Calculated properties

Calculations on double perovskite strontium yttrium tantalate with r²SCAN yield a volume of 14 Å3/atom. Experimentally, it has a volume of 14.04 Å³/atom (293 K, diffraction).